Computed values

According to DFT (PBEsol), Pd₃Sn₂Sb₂ (palladium tin antimonide) (space group Cm, No. 8) has a density of 9.224 g/cm3, an average distance from each atom to its closest neighbor of 2.694 Å, a cell parameter a of 12.66 Å, a lattice parameter b of 4.243 Å, a c lattice constant of 5.540 Å and a β (conventional cell) of 104.4 degrees. At the DFT (PBEsol) level, hexagonal InGaO₃ shows a volume of 12 Å³/atom. When InGaO3 (P63/mmc) is measured, the volume is 11.42 Å³/atom (diffraction). According to DFT-LDA, a sheet of VPBr (biaxial in-plane strain ε = +2%) (remark: doubtful: the smearing may have much effect on the result) has a net spin moment of 0.0 μ_B/atom. At the DFT (PBE) level, MgAl₂SiO₆ (space group P-6m2, No. 187) (3 GPa) shows a volume of 10 Å³/atom. According to SevenNet-0 (machine-learned potential), NbZr₃O₈ (niobium zirconium oxide) (space group Pmm2, No. 25) has a heat of formation of -3.1 eV atom⁻¹. At the PBE+D3 level, ZnSnN2 (space group P-6m2) shows a volume of 15 Å³/atom. According to PBE+D3, In₂PAs (space group P-4m2, No. 115) has a lowest optical phonon frequency at Γ (imaginary shown as negative) of 56.47 cm-1. At the SCAN level, GaAlN₂ (gallium aluminum nitride) (space group P4/mmm, No. 123) ((001) plane strained biaxially by +1.6%) shows a volume of 9 Å³/atom. At the DFT (PBE) level, TiMnO₄ (titanium manganese oxide) (space group Pmn2₁, No. 31) (remark: not the ground state) shows a largest local magnetic moment (spin contribution) of 2.928 μ_B. At the DFT (PBE) level, In4S3Se3 (space group R32) shows a heat of formation of -0.5 eV atom⁻¹. At the DFT (PBEsol) level, intermetallic TiNiZn₂ (space group Fm-3m, No. 225) shows a density of 7.641 g/cm3, an average distance from each atom to its closest neighbor of 2.559 Å, a cell parameter a of 5.909 Å and an average nearest-neighbor distance at the 8-coordinate Ni site of 2.559 Å. According to rev-vdW-DF2, intermetallic RhPtCo₃Al₁₀ (space group Pm, No. 6) ((001) plane strained biaxially by +2.25%) has a calculated band-gap energy of 0.0 eV. According to DFT (PBEsol), beta-cobalt has a density of 9.427 g/cm3, an average distance from each atom to its closest neighbor of 2.449 Å, a cell parameter a of 3.463 Å and an average nearest-neighbor distance at the 12-coordinate Co site of 2.449 Å. In the lab, it shows a density of 8.8 g/cm³ (fcc, 298 K) and a = 3.544 Å (γ (β), face-centered cubic). At the DFT (PBE) level, HfMoN₂ (hafnium molybdenum nitride) (space group P-6m2, No. 187) shows a DOS near EF (about ±0.2 eV) of 0.627 states/eV per atom, a mean Fermi speed of 2.648 10⁵ m/s, an arithmetic mean of the Voigt and Reuss shear moduli of 121.2 GPa, a Hill-averaged Young's modulus of 318.5 GPa, a C11 of 464.3 GPa and a C12 of 183.1 GPa. At the r2SCAN0 level, CaMgCl4 (space group C2/m) (+2% uniaxial strain along [010]) (remark: doubtful: it includes the strain energy of another functional's geometry) shows an elastic strain energy of 0.876 meV/atom. At the Stillinger-Weber (force field) level, Cd₄Zn₂S₅Te (space group P3m1, No. 156) shows a bulk modulus of 73 GPa. At the DFT (PBEsol) level, Mg3ZnS3Se (space group Pmm2) (-3% biaxial strain in the (001) plane) shows a cell parameter a of 3.863 Å, a lattice parameter b of 7.797 Å, a c lattice constant of 5.841 Å, a density of 2.959 g/cm3, an average distance from each atom to its closest neighbor of 2.395 Å and a minimum distance from S to its nearest neighbors of 2.335 Å. At the DFT (PBE) level, cubic perovskite cesium cadmium fluoride (remark: without LO-TO splitting) shows a highest Γ-point phonon frequency of 334 cm-1. At the rev-vdW-DF2 level, Mg3GeO4 (space group Cm) (+3% biaxial strain in the (010) plane) shows a cell parameter a of 4.412 Å, a lattice parameter b of 4.169 Å, a c lattice constant of 10.09 Å, a density of 3.821 g/cm3, an average distance from each atom to its closest neighbor of 2.022 Å and a minimum distance from Ge to its nearest neighbors of 1.902 Å. At the PBE0 level, CdZn₃S₄ (cadmium zinc sulfide) (space group Pm, No. 6) shows a calculated smallest valence-to-conduction band gap at the same k-point of 3.449 eV. In the lab, Cd0.25Zn0.75S (alloy, P63mc) shows a band gap of 3.2 eV (film, optical absorption). According to DFT (PBEsol), SnGeSi₂Se₈ (space group Imm2, No. 44) has a heat of formation of -0.1 eV atom⁻¹. At the r2SCAN meta-GGA level, intermetallic RuCuAl₄ (space group Cmmm, No. 65) ((100) plane strained biaxially by -1%) shows a DOS near EF (about ±0.2 eV) of 0.292 states/eV per atom, an elastic strain energy of 2.269 meV/atom and a mean biaxial stress (tension positive) of -2.714 GPa. According to r2SCAN meta-GGA, Si₈CGe₇ (space group Amm2, No. 38) (under uniaxial strain of +2% in the [100] direction) has a DOS near EF (about ±0.4 eV) of 0.056 states/eV per atom, an elastic strain energy of 3.763 meV/atom and a σ (uniaxial, tension positive) of 3.034 GPa. At the DFT (PBEsol) level, Zn₂SnGeO₆ (space group C2/m, No. 12) (under uniaxial strain of -1% in the [001] direction) shows an elastic strain energy of 0.932 meV/atom and a σ (uniaxial, tension positive) of -2.388 GPa. According to PBE+D3(BJ), WMoS4 (space group P-3m1) (+1% biaxial strain in the (0001) plane) has a volume of 18 Å³/atom. At the DFT-LDA level, intermetallic Ni₂ZnTi (space group Fm-3m, No. 225) shows a volume of 12 Å³/atom. According to GW (G0W0 from PBE), HfSnS₄ (hafnium tin sulfide) (space group P-3m1, No. 164) ((0001) plane strained biaxially by +0.8%) has a calculated smallest valence-to-conduction band gap at the same k-point of 2.546 eV. At the PET-OMAD-S (machine-learned potential) level, Hf₃ZrO₈ (hafnium zirconium oxide) (space group Amm2, No. 38) (uniaxial ε_[010] = -2.4%, ε⊥ = 0) shows an elastic strain energy of 7.676 meV/atom and a σ (uniaxial, tension positive) of -9.690 GPa. According to r2SCAN+SOC, intermetallic BaAl₂ (space group Fd-3m, No. 227) has a volume of 26 Å³/atom. According to DFT (PBEsol), MgCdZn₂O₄ (magnesium cadmium zinc oxide) (space group Cm, No. 8) has a calculated smallest valence-to-conduction band gap at the same k-point of 0.749 eV. At the DFT (PBE) level, CaMgF₄ (calcium magnesium fluoride) (space group Cmmm, No. 65) (under uniaxial strain of +2.4% in the [100] direction) shows a volume of 14 Å³/atom. According to DFT (PBEsol), Mo₄InSe₈ (molybdenum indium selenide) (space group F-43m, No. 216) (under uniaxial strain of +1.5% in the [110] direction) (remark: doubtful: the cells may differ in a second way, such as a distortion that only some of them made, so their differences needn't come from the stated change) has a net spin moment of 0.1 μ_B/atom.